hcp Ti by optB88-vdW => volume 17.1 Å³/atom [experimental value: volume = 17.64 Å³/atom (diffraction)]
cubic Sr$_{3}$PbO$_{4}$ (Pm-3m) by DFT (PBEsol) => volume 16.9 Å³/atom
rhombohedral Mg$_{3}$In$_{2}$O$_{6}$ (R3m) by DFT (PBEsol) => formation energy -2.14 eV/atom
Fe7Mn3 (P3m1) by r2SCAN meta-GGA => lattice constant a 2.444 Å, lattice constant c 19.39 Å, density 9.202 g/cm³, mean distance to the nearest neighbour 2.388 Å, shortest distance from Mn to its first shell of neighbours 2.394 Å, longest distance from Mn to its first shell of neighbours 2.458 Å
cubic LiTaO$_{3}$ (Pm-3m) by B3LYP => Poisson's ratio (Hill average) 0.274, longitudinal speed of sound in a polycrystal 7.479 km/s, transverse speed of sound in a polycrystal 4.173 km/s, elastic Debye temperature 598.9 K [experimental value: LiTaO3 (R3c): longitudinal speed of sound = 6.2 km/s (single crystal), Debye temperature = 452 K (single crystal, diffraction); LiTaO3 (trigonal, R3c): Poisson's ratio = 0.207 (298 K, Hill average of measured adiabatic single-crystal elastic constants), transverse speed of sound = 3.514 km/s (298 K, Hill average of single-crystal elastic constants)]
triclinic TiTeSe$_{4}$O$_{12}$ (P-1) by HSE06+BSE => refractive index at 589 nm with excitons 2.406
trigonal BaIrPtS$_{6}$ (P312) by r2SCAN meta-GGA => density 5.224 g/cm³, mean distance to the nearest neighbour 2.431 Å, lattice constant a 6.152 Å, lattice constant c 6.953 Å, mean distance from the S site to its 2 nearest neighbours 2.345 Å
orthorhombic MgPb$_{3}$Se$_{3}$Te (Pmm2) by DFT-LDA => median energy of the optical transitions 2.364 eV
orthorhombic Hf$_{2}$Nb$_{3}$MoN$_{6}$ (Amm2), -2% (001) biaxial strain by r2SCAN meta-GGA => lattice constant a 5.464 Å, lattice constant b 2.943 Å, lattice constant c 15.76 Å, density 10.69 g/cm³, mean distance to the nearest neighbour 2.177 Å, shortest distance from Hf to its first shell of neighbours 2.210 Å
YbBi2O4I (P4/mmm) by SCAN (remark: 4f levels left out) => calculated band gap 0.00 eV
rhombohedral LaCaPO (R-3m) by MACE-MPA-0 (machine-learned potential) => formation energy -2.14 eV/atom
monoclinic CmS$_{2}$ (P2$_{1}$/m), +1.6% strain applied along the [001] axis by DFT (PBEsol) => magnetic moment 0.00 μB/atom